r2SCAN predicts that KBeSb (P-6m2) has a net magnetization of 0.00 μB per atom.

r2SCAN predicts that Na3Sc(BO3)2 (P-3) has a V/N of 11.5 Å3/atom. Experiment gives Na3Sc(BO3)2 (P21/c) a volume of 11.13 Å³/atom (153 K, diffraction).